First-principles data

crystal, symmetry, case, observed, method, remark, maximum zone-center phonon frequency (no LO-TO splitting) [cm-1]
tetragonal CdN₂Si, No. 122, -, -, GGA-PBEsol, without LO-TO splitting, 896
orthorhombic Pb₄S₃Se₂Sn, No. 44, "-3% biaxial strain in (100), no Poisson relaxation", -, SevenNet-l3i5 (machine-learned potential), without LO-TO splitting, 219
monoclinic I₄Li₂Sr, No. 12, in the Li₂CaI₄ lattice, -, HSE, without LO-TO splitting, 325
tetragonal BeGa₂N₄Si, No. 121, -, -, PET-OMAD-S (machine-learned potential), without LO-TO splitting, 771
Ag3AuTe2, R32, -, -, GGA-PBEsol, without LO-TO splitting, 198
orthorhombic Cl₂O₄PbSb₂Sr, No. 38, -, -, LDA, without LO-TO splitting, 576
rhombohedral ordered HgS₀.₄Se₀.₆, No. 160, -, -, Stillinger-Weber (force field), without LO-TO splitting, 339
rhombohedral Al₃As₅BGa, No. 160, "-2.25% biaxial strain in (0001), no Poisson relaxation", -, PET-OMat-S (machine-learned potential), without LO-TO splitting, 637
tetragonal GaO₂SeY, No. 99, -, -, HSE, without LO-TO splitting, 548
γ-NOTa, -, -, "NOTa (P21/c): highest zone-centre phonon = 835 cm⁻¹ (powder, Raman at ambient conditions)", r²SCAN, without LO-TO splitting, 972
cubic Hf₃NTi, No. 221, -, -, GGA-PBEsol, without LO-TO splitting, 548
tetrataenite (FeNi), -, -, -, r²SCAN, without LO-TO splitting, 308
cubic AlPt₃, No. 221, -, -, HSE, without LO-TO splitting, 217
trigonal Si₅Sn, No. 156, -, -, GFN1-xTB (tight binding), without LO-TO splitting, 468
cubic NbOsP, No. 216, -, -, HSE12, without LO-TO splitting, 283
TaIrRhZn, I-4m2, -0.75% uniaxial strain along [001], -, r²SCAN, without LO-TO splitting, 203
monoclinic Al₂InP₂Sb, No. 8, -, -, GGA-PBEsol, without LO-TO splitting, 432
orthorhombic FNiO₂, No. 20, -, -, GGA-PBEsol, without LO-TO splitting, 1075
rhombohedral ordered Ga₀.₇₅Al₁.₂₅AsBi, No. 160, -, -, PET-OMAD-S (machine-learned potential), without LO-TO splitting, 342
tetragonal ordered Cd₀.₂₅Mg₀.₇₅O, No. 115, -, -, optB88-vdW, without LO-TO splitting, 605
tetragonal AgAuSe₄SiZn, No. 82, -, -, LDA, without LO-TO splitting, 405
orthorhombic SnTaTi₂, No. 63, -, -, MACE-MPA-0 (machine-learned potential), without LO-TO splitting, 219
cubic CrMoV₂, No. 225, -0.75% strain applied along the [110] axis, -, r²SCAN, without LO-TO splitting, 307
A15 Nb₃Rh, -, -, -, MACE-MPA-0 (machine-learned potential), without LO-TO splitting, 252